D022 Ni3V (I4/mmm)
functional: RPBE
lattice constant a: 3.560 Å
lattice constant c: 7.274 Å
experiment: a = 3.542, c = 7.173 Å (D022)

ZnO in the flat-layer P6_3/mmc-type hexagonal structure (planarity imposed), 16.7% of cation sites occupied by Mg, epitaxially strained to the (0001) plane of the wurtzite phase at +3% biaxial strain, single Zn40Mg8O48 SQS
functional: r2SCAN
remark: not checked against measurements
lattice constant a: 3.338 Å
lattice constant c: 4.583 Å

polar orthorhombic (Pca21) HfO2 with Al on 12.5% of the cation sites and compensating vacancies on 3.12% of the O sites, (001) film at -2% biaxial strain, one quasi-random Hf28Al4O62 cell
functional: r2SCAN
remark: not checked against measurements; a more distorted form of the stress-free polar phase is lower
lattice constant a: 5.172 Å
lattice constant b: 4.883 Å
lattice constant c: 5.097 Å

rock salt Al0.67Sc0.33N with La on 4.17% of the cation sites, stress-free, one quasi-random Al30Sc16La2N48 cell
functional: PBEsol
remark: not checked against measurements
lattice constant a: 4.282 Å

RuSb (Pnma)
functional: r2SCAN
lattice constant a: 5.8756 Å
lattice constant b: 3.821 Å
lattice constant c: 6.5948 Å
experiment: a = 5.961, b = 3.702, c = 6.58 Å (diffraction, on the paper's own axes)

rutile TiO2, (101) film strained 50% of the way to the lattice of SnO2, space group P1, the ideal rutile cell's axes
functional: LDA
remark: not checked against measurements; its symmetry isn't settled
lattice constant a: 4.627 Å
lattice constant b: 4.638 Å
lattice constant c: 2.906 Å
volume per formula unit: 31.16 Å³
largest deviation of a cell angle from 90°: 2.1 degrees

wz-GaN with a cation-site Lu concentration of 16.7%, (0001) film, biaxial strain ε = -3%, one quasi-random cation arrangement in a Ga40Lu8N48 cell
functional: PBEsol
remark: not checked against measurements
lattice constant a: 3.171 Å
lattice constant c: 5.359 Å

perovskite (SrTiO3)_8 containing 5 substitutional Ca at Sr positions, single SQS cell, stress σ = 0, SG Pm, pseudocubic setting with a ≤ b ≤ c
functional: PBEsol
remark: not checked against measurements
lattice constant a: 3.832 Å
lattice constant b: 3.847 Å
lattice constant c: 3.848 Å
volume per formula unit: 56.72 Å³

polar orthorhombic Hf0.5Zr0.5O2 (space group 29) with cation-site Co at 3.12% and compensating O vacancies on 1.56% of the O sublattice, zero stress, one Zr16Hf15CoO63 special quasirandom structure (SQS)
functional: HSE06
remark: not checked against measurements
lattice constant a: 5.249 Å
lattice constant b: 5.044 Å
lattice constant c: 5.082 Å

wz-Al0.67Sc0.33N with a cation-site Ga concentration of 50%, zero stress, one Ga24Sc16Al8N48 special quasirandom structure (SQS)
functional: HSE06
remark: not checked against measurements
lattice constant a: 3.291 Å
lattice constant c: 5.162 Å

GaCuHf (P63/mmc)
functional: r2SCAN
remark: the lattice has imaginary phonons at 295 K in one or more functionals
lattice constant a: 4.192 Å
lattice constant c: 6.296 Å

AlN in the flat-layer P6_3/mmc-type hexagonal structure (planarity imposed), 33.3% of cation sites occupied by Lu, epitaxially strained to the (0001) plane of the wurtzite phase at +3% biaxial strain, single Al32Lu16N48 SQS
functional: PBEsol
remark: not checked against measurements
lattice constant a: 3.417 Å
lattice constant c: 4.513 Å

rutile TiO2, (110) film strained 50% of the way to the lattice of RhO2, space group Ima2, the ideal rutile cell's axes a ≤ b
functional: r2SCAN+rVV10
remark: not checked against measurements
lattice constant a: 4.541 Å
lattice constant b: 4.541 Å
lattice constant c: 3.018 Å
volume per formula unit: 31.12 Å³
largest deviation of a cell angle from 90°: 0.3 degrees

Zr-doped layered hexagonal GaN with charge-compensating cation vacancies (Zr on 6.25%, vacancies on 2.08% of cation sites), layers held flat, zero stress, one Ga44Zr3N48 special quasirandom structure (SQS)
functional: PBEsol
remark: not checked against measurements
lattice constant a: 3.329 Å
lattice constant c: 4.749 Å

polar orthorhombic ZrO2 (space group 29) with cation-site Sc at 6.25% and compensating O vacancies on 1.56% of the O sublattice, (111) film, biaxial strain ε = +3%, one quasi-random cation arrangement in a Zr30Sc2O63 cell
functional: r2SCAN+rVV10
remark: not checked against measurements; the polar phase is strongly distorted
lattice constant a: 5.322 Å
lattice constant b: 5.120 Å
lattice constant c: 5.141 Å

Al0.75Sc0.25N:O in the held-flat layered hexagonal structure, O on 6.25% of anion sites, compensating cation vacancies on 2.08% of cation sites, zero stress, one Al35Sc12N45O3 special quasirandom structure (SQS)
functional: PBEsol
remark: not checked against measurements
lattice constant a: 3.403 Å
lattice constant c: 4.231 Å